| Compound | Symmetry | System | lab value | Method | Remark | Theoretical E_gap [eV] |
|---|---|---|---|---|---|---|
| tetragonal Al2 As3 Ga4 Sb3 | P-4m2, #115 | - | - | evGW@r2SCAN | - | 1.14 |
| Cd3SnSe4 | I-42m | - | - | HSEsol | - | 1.52 |
| triclinic Al1 Na1 Se3 Sn1 Te1 | P1, #1 | at 2 GPa | - | HSE06 | - | 2.66 |
| rhombohedral dititanium nitride (Ti2N) | R-3m, #166 | - | - | TPSS | - | 0.00 |
| rhombohedral Ga4 P4 S1 Zn1 | R3m, #160 | +1% biaxial strain in the (11-20) plane | - | PBEsol | - | 1.35 |
| Sc5GaN6 | Pmmm | - | - | LDA | - | 0.23 |
| cooperite (platinum(II) sulfide) | - | - | band gap = 0.64 eV (tetragonal, B17, polycrystal, thermal gap, p-type) | r2SCAN | - | 0.69 |
| rhombohedral Pb2 Se1 Sn2 Te3 | R3m, #160 | -0.5% biaxial strain in the (0001) plane | - | HLE16 | - | 1.05 |
| tetragonal Ga1 I5 K4 | I4, #79 | - | - | LDA | - | 3.05 |
| MgZnO2 | P-4m2 | -1% uniaxial strain along [001] | Mg0.5Zn0.5O (alloy): band gap = 4.5 eV (film) | mBJ | - | 3.83 |
| orthorhombic Al3 As1 Bi3 In1 | Amm2, #38 | - | - | LAK | - | 0.00 |
| HfSnSSe3 | P3m1 | at 4 GPa | - | HSE06+D3 | - | 0.79 |
| hexagonal Co3 Si1 | P63/mmc, #194 | - | Co3 Si1 (phase not stated): band gap = 0 eV (metallic, no gap) | PBEsol | - | 0.00 |
| Rh2O3(II)-type gallium(III) oxide | - | +2% biaxial strain in the (100) plane, other dimensions held | unstrained Ga2O3 (C2/m): band gap = 4.9 eV (bulk) | r2SCAN | - | 2.84 |
| rhombohedral Hg3 Te4 Zn1 | R3m, #160 | - | - | HSE06 | - | 0.27 |
| cubic perovskite cesium calcium bromide | Pm-3m, #221 | - | - | PBE0 | - | 6.40 |
| triclinic Br1 I2 | P1, #1 | - | - | DD-r2SCANH | - | 2.58 |
| trigonal calcium zinc oxysulfide (CaZnOS) | P3m1, #156 | - | CaZnOS (P63mc): band gap = 4.27 eV (powder, diffuse reflectance) | GW (G0W0 from HSE06) | - | 4.61 |
| orthorhombic Cd4 S5 Sn1 | Imm2, #44 | - | - | PBEsol | - | 1.21 |
| tetragonal Pd3 Sc2 Zr1 | P4/mmm, #123 | - | - | PBEsol | - | 0.00 |
| C15 Laves phase BaPd2 | - | - | - | HSE06 | - | 0.00 |
| rhombohedral indium monosulfide (InS) | R3m, #160 | -3.6% biaxial strain in the (0001) plane | unstrained InS (β, orthorhombic, Pnnm): band gap = 2.07 eV (indirect) | HSEsol | - | 2.26 |
| trigonal Al3 N1 P2 | P3m1, #156 | -3% biaxial strain in the (0001) plane, other dimensions held | - | EV93 | - | 0.34 |
| trigonal Ba1 Mo1 O6 Sb1 | P312, #149 | - | - | rMS-RPBEl | - | 0.00 |
| BaPtAs | P-6m2 | - | - | OFR2 | - | 0.00 |
| trigonal Al1 In1 N2 | P3m1, #156 | -1% biaxial strain in the (11-20) plane | Al0.5In0.5N (alloy, wurtzite, P63mc): optical gap = 2.56 eV (film, sputtered on sapphire, degenerate n-type 10^20-10^21 cm-3, Burstein-Moss shifted) | DD-PBE0 | - | 2.15 |
| WP2 | C2/m | -1.5% biaxial strain in the (100) plane | unstrained WP2 (Cmc21): band gap = 0 eV (a metal, no gap) | HSE06 | - | 0.00 |
| tetragonal Cu5 Fe4 | I4/mmm, #139 | - | - | HISS | doubtful: it relaxed to a cell whose proportions differ from the given one's by over 8% | 0.00 |
| rhombohedral Mg2 S4 Te1 Zn3 | R3m, #160 | -0.75% biaxial strain in the (0001) plane | - | r2SCAN+rVV10+SOC | - | 0.34 |
| triclinic S4 V1 Y1 | P-1, #2 | - | - | HSE06+D3 | - | 2.34 |
| orthorhombic Al3 Ga1 In1 P5 | Imm2, #44 | -0.5% biaxial strain in the (001) plane | - | HSE06 | - | 2.19 |
| hexagonal Cu1 Na1 S1 | P63/mmc, #194 | - | - | HSE06 | - | 1.47 |